Computed values

GW (G0W0@PBE) run on A-type La2O3, (0001) plane strained biaxially by -3%, remaining dimensions unchanged (remark: doubtful: the step to a band edge, which was taken from another method's bands, may not hold here) finished: theoretical bandgap energy = 5.27 eV [expt.: unstrained La2O3 (P-3m1): band gap = 6.0 eV (indirect, approximate)]
WC run on HfTi2NbSi8 in Amm2, no. 38, ε_biax = +4.5% in the (001) plane finished: theoretical bandgap energy = 0.00 eV
DFT-r2SCAN run on ordered W0.6Mo0.4Si2 in Fmmm, no. 69, +2.4% shear, axes [100] and [001] finished: theoretical bandgap energy = 0.00 eV
HSE03 run on YScTa2O8 in P2, +1.6% uniaxial strain along [010] finished: theoretical bandgap energy = 5.50 eV
MS2 run on PbTa3C2Ge2 in Cmm2, no. 35 finished: theoretical bandgap energy = 0.00 eV
HSE06@PBE run on SnO2, two-dimensional (2D) nanosheet finished: theoretical bandgap energy = 4.39 eV
r²SCAN+rVV10 run on CaZn2P2 in P-3m1, no. 164, ε_biax = +1.5% in the (10-10) plane finished: theoretical bandgap energy = 0.89 eV
DFT (LDA) run on MnVO4 in P2_1/c, no. 14, ε_biax = +0.8% in the (010) plane finished: theoretical bandgap energy = 0.00 eV
DFT-PBEsol run on BiSbSe2Te, two-dimensional (2D) nanosheet finished: theoretical bandgap energy = 0.82 eV
DFT-r2SCAN run on Sc4AlInN6 in C2/m, no. 12 finished: theoretical bandgap energy = 1.29 eV
WC run on Ta6NbC7 in R-3m finished: theoretical bandgap energy = 0.00 eV
HSE06@PBE run on defect chalcopyrite ZnGa2S4 finished: theoretical bandgap energy = 3.53 eV
DFT (LDA) run on CaZrO2I2 in P4mm, no. 99 finished: theoretical bandgap energy = 0.90 eV
DFT-PBE run on Li2MgBi in P4/mmm finished: theoretical bandgap energy = 0.00 eV
HSEsol run on PbFCl-type SrFCl finished: theoretical bandgap energy = 7.21 eV
PBE+D3 run on Cu2Ag5In3 in Pm, no. 6, pressurized to 6 GPa finished: theoretical bandgap energy = 0.00 eV
PBE+D3(BJ) run on Ag4C2N3F3 in P-62m, no. 189 finished: theoretical bandgap energy = 0.00 eV
DFT-r2SCAN run on Hf2TiMoSi4 in Pm, no. 6, ε_biax = -1% in the (001) plane finished: theoretical bandgap energy = 0.00 eV
rev-vdW-DF2 run on Sn4AsF4Cl in Cm, no. 8, ε_biax = +2% in the (010) plane finished: theoretical bandgap energy = 0.54 eV
WC run on ZrNbF6 in Fm-3m finished: theoretical bandgap energy = 0.00 eV
DFT-HSE06 run on high quartz (SiO2), +1% strain along the [0001] axis, no transverse cell relaxation finished: theoretical bandgap energy = 7.46 eV [expt.: unstrained SiO2 (phase not stated): band gap = 9.0 eV (indirect)]
DFT (LDA) run on YIn3 in Pm-3m, on the lattice of YTl3 finished: theoretical bandgap energy = 0.00 eV [expt.: unstrained YIn3 (Pm-3m): band gap = 0 eV (a metal, no gap)]
DFT-PBEsol run on delta-WN in P-6m2, +1.6% biaxial strain in the (0001) plane finished: theoretical bandgap energy = 0.00 eV
HSE06@PBE run on HT-clinoenstatite MgSiO3, ε_biax = +1% in the (010) plane finished: theoretical bandgap energy = 6.34 eV [expt.: unstrained MgSiO3 (enstatite, Pbca): band gap = 8.8 eV (300 K, normal-incidence specular reflectance)]
RPBE run on wolframite-type ScTaO4 in P2/c finished: theoretical bandgap energy = 4.09 eV
DFT-PBEsol run on B2 RuAl in Pm-3m, no. 221, ε_biax = +3% in the (001) plane finished: theoretical bandgap energy = 0.00 eV [expt.: unstrained RuAl (Pm-3m): band gap = 0 eV (metallic, no gap)]
DFT-HSE06 run on MoTe2, two-dimensional (2D) nanosheet finished: theoretical bandgap energy = 1.55 eV
HSE06@PBE run on CdZn2S3 in Imm2, no. 44, ε_biax = +0.5% in the (100) plane finished: theoretical bandgap energy = 2.51 eV
DFT-HSE06 run on ordered W0.5Mo0.5Se2 in P-6m2, no. 187 finished: theoretical bandgap energy = 1.23 eV [expt.: W0.5Mo0.5Se2 (monolayer, P63/mmc): optical gap = 1.63 eV (monolayer, 12 K, photoluminescence)]
GLLB-SC run on CdGe2I6 in P-3m1 finished: theoretical bandgap energy = 2.82 eV
HSE06@PBE run on BiPO4 in Cmcm, no. 63, pressurized to 6 GPa finished: theoretical bandgap energy = 5.15 eV [expt.: BiPO4 (P21/c) at ambient pressure: band gap = 3.92 eV (powder, diffuse reflectance)]
HSE03 run on Na2CuClBr2 in P3m1 finished: theoretical bandgap energy = 3.16 eV